Simulation summary

crystal; space group; case; functional; cell volume per atom [Å3/atom]; lab value
tetragonal InB₃P₄; I-42m, tetragonal; -; LDA; 14.0; -
rhombohedral dibarium nitride (Ba₂N); R-3m, rhombohedral; pressure: 2 GPa; PET-OMat-S (machine-learned potential); 32.0; Ba2N (R-3m) at ambient pressure: volume 35.03 Å³/atom (293 K, diffraction)
hexagonal TaW₂CN₂; P-6m2, hexagonal; -; r2SCAN; 10.4; -
epsilon-zirconium dihydride; I4/mmm, tetragonal; pressure: 16 GPa; PET-MAD-S 1.6 (machine-learned potential); 8.1; ZrH2 (I4/mmm) at ambient pressure: volume 9.25 Å³/atom (diffraction)
zinc-blende gallium arsenide; -; pressure: 1 GPa; PBEsol; 22.4; GaAs (F-43m) at ambient pressure: volume 22.59 Å³/atom (diffraction)
hexagonal lanthanum trialuminide (LaAl₃); P6₃/mmc, hexagonal; -; PET-OMat-S (machine-learned potential); 25.0; -
wurtzite cadmium sulphide; -; biaxial ε∥ = +0.5%, (0001) plane; PBE+D3(BJ); 25.0; unstrained CdS (P63mc): volume 25.12 Å³/atom (diffraction)
zinc-blende boron arsenide; -; pressure: 9 GPa; PBEsol; 12.9; BAs (F-43m) at ambient pressure: volume 13.63 Å³/atom (diffraction)
zinc-blende aluminum phosphide; F-43m, cubic; -; r2SCAN+D3(BJ); 20.3; -
hexagonal molybdenum phosphide (MoP); P-6m2, hexagonal; -; LAK; 14.8; volume 14.35 Å³/atom (diffraction)
C54 titanium disilicide; -; pressure: 8 GPa; LDA; 12.9; TiSi2 (Fddd) at ambient pressure: volume 14.14 Å³/atom (diffraction)
rock-salt calcium sulfide; -; pressure: 1 GPa; PET-OMAD-S (machine-learned potential); 22.0; CaS (Fm-3m) at ambient pressure: volume 23.03 Å³/atom (diffraction)